Calculated properties

* LaFBr2 in P63/mmc: HSE06+D3 computed smallest direct gap 5.095 eV
* MgYNS in R3̄m, rhombohedral: HSE06+D3(BJ) computed smallest direct gap 3.116 eV, hole mass (harmonic mean over directions) 1.005 m_e
* BaAgP in I41md: HISS+SOC computed smallest direct gap 1.120 eV
* wurtzite MgTe, (0001)-plane biaxial strain: +3%: DFT-PBEsol computed smallest direct gap 2.042 eV; vs measured: unstrained MgTe (β, wurtzite, P63mc): band gap = 3.49 eV (direct)
* ordered Cd₀.₂₅Zn₀.₇₅Se₀.₂₅Te₀.₇₅ in R3m, rhombohedral, 2 GPa: DFT (LDA) computed smallest direct gap 0.952 eV
* Al₂PBi in I4̄2d, tetragonal, -1.5% axial strain in the [001] direction: hybrid DFT (HSE06) computed smallest direct gap 1.365 eV
* SiGe in Pmma, +4.5% biaxial strain in the (010) plane, other dimensions held: hybrid DFT (HSE06) computed smallest direct gap 0.972 eV
* Ga2Te3 in I41md, -1.5% biaxial strain in the (001) plane: hybrid DFT (HSE06) computed smallest direct gap 1.750 eV
* SnPbSSe in R3m, rhombohedral, +1.6% axial strain in the [11̄00] direction: hybrid DFT (HSE06) computed smallest direct gap 0.466 eV
* InGaZnO4 in R3m, +1.5% uniaxial strain along [1-100]: hybrid DFT (HSE06) computed smallest direct gap 2.963 eV; vs measured: unstrained InGaZnO4 (R-3m): band gap = 3.27 eV (powder, optical gap)
* calcium strontium hafnium oxide Ca₂SrHf₂O₇ in I4/mmm, tetragonal: Hartree-Fock computed smallest direct gap 13.99 eV
* lithium tantalum osmium germanide LiTaOsGe in F4̄3m, cubic, fixed LiTaOsSi cell: hybrid DFT (HSE06) computed smallest direct gap 2.316 eV
* ordered RbNa₀.₅Li₀.₅Te in P4̄m2, tetragonal: PBEsol+D3 computed smallest direct gap 2.094 eV
* silver cadmium tin bromide Ag₂CdSnBr₆ in R3, rhombohedral: GW (G0W0@r2SCAN) computed smallest direct gap 3.682 eV
* ScAg₂BSe₄ in I4̄, tetragonal: DFT (r2SCAN) computed smallest direct gap 1.979 eV
* barium lead fluoride BaPb₂F₆ in Immm, orthorhombic, 7.5 GPa: hybrid DFT (HSE06) computed smallest direct gap 6.246 eV